Formula  Space group  System  observed  Functional  Remark  Result
Cl4LiNbO  C2  (001) surface plane, atoms: as cut  -  r2SCAN+rVV10  -  semilocal ionisation energy 8.38 eV; semilocal electron affinity 5.51 eV
HO–Si(NH)(O)–CH2–Si–H dimers at +2% strain  -  -  -  r2SCAN ΔSCF with a full core hole  -  O 1s shift 0.54 eV; Si 2p shift of the left atom 2.65 eV
AlO8RbW2  P-3m1  -  -  r2SCAN meta-GGA  -  calculated band gap 5.21 eV
GaRhZn  Fdd2  -  -  DFT (PBE)  -  net magnetic moment 0.00 μB per atom
RbTa2PSe2  P63/mmc  -  -  r2SCAN+rVV10  -  calculated band gap 0.00 eV
S2Ti  P-3m1  -  volume = 19.14 Å³/atom (diffraction)  DFT (PBE)  -  volume 22.2 Å³ per atom
Ba4Li3P2Si  R3m  (0001) surface plane  -  RPBE  -  adsorption energy of N by RPBE -0.50 eV
GeNiTe  Pca2_1  (010) surface plane  -  RPBE  -  adsorption energy of H by RPBE 0.35 eV; adsorption energy of CO by RPBE -0.38 eV; adsorption energy of H less that of CO by RPBE 0.74 eV
WSe2, doped with 10^19.3 cm⁻³ Ta, grown at 1100 °C with anion share 0.3 and 10^−3.5 bar of hydrogen, annealed at 425 °C  -  -  -  VASP (PBEsol with hybrid band edges)  -  log10 of the holes per cm³ 18.30; acceptor level 0.158 eV; log10 of the solubility per cm³ 20.84; supersaturation -0.942 eV
CuGaPt2  P4/mmm  (112) surface plane  -  r2SCAN meta-GGA  -  surface energy 1.70 J/m²
full-Heusler Fe2SiTi  -  -  -  DFT (PBEsol)  -  density 7.00 g/cm³
ILuO  P4/nmm  -  -  r2SCAN+D4  -  density 7.67 g/cm³; energy above competing phases -80 meV/atom
CsCl-type InLa  Pm-3m  (111) surface plane  -  r2SCAN+rVV10  -  work function 3.50 eV
three-coordinated O vacancy next to the La dopant in the polar phase of HfO2 (Δμ(O) = −3.8 eV)  -  -  -  HSE06 hybrid DFT  Fermi level 2 eV below the conduction edge  formation energy 2.37 eV
hexagonal MoP  -  -  -  r2SCAN meta-GGA  -  net magnetic moment 0.00 μB per atom
orthorhombic antiperovskite Ca3NP  -  -  Ca3NP (Pm-3m): volume = 21.16 Å³/atom (diffraction)  r2SCAN+rVV10  -  volume 20.6 Å³ per atom
Rh/Ir(111) surface strained by +1%  -  -  -  RPBE  -  d-band centre -1.75 eV; lowest exchange energy with the second layer 0.11 eV
AgCl4Cu3  P-43m  -  -  r2SCAN+rVV10  -  density 4.46 g/cm³; energy above competing phases 72 meV/atom; cohesive energy 3.17 eV/atom
cation-first MgZn3Se4-on-Ga3InAs4 heterojunction at a strain of +0.8%  -  -  -  DFT (PBEsol)  -  size of the barrier's strain 1.82 %
Cl2Hg3Te2  I2_13  -  density = 7.12 g/cm³ (powder)  r2SCAN+rVV10  -  density 7.63 g/cm³; energy above competing phases -59 meV/atom; cohesive energy 1.96 eV/atom
Ga3Pd2  P-3m1  -  -  r2SCAN meta-GGA  -  density 8.64 g/cm³; energy above competing phases -1 meV/atom; cohesive energy 3.88 eV/atom; states at Fermi level 0.28 per eV per atom
Cl4Cs2Sn  Aea2  -  -  r2SCAN+rVV10  -  density 3.37 g/cm³; energy above competing phases 20 meV/atom; cohesive energy 3.35 eV/atom
Cd impurity in Al13Ga19In4N36  -  -  -  VASP (PBE+U)  -  barrier to hole capture 0.115 eV; luminescence energy 2.42 eV
spinel Ga2O4Zn  Fd-3m  -  -  the study of doping limits (r2SCAN, against HSE06's band edges)  -  n-type doping limit below the conduction-band bottom -0.50 eV; p-type doping limit above the valence-band top 2.05 eV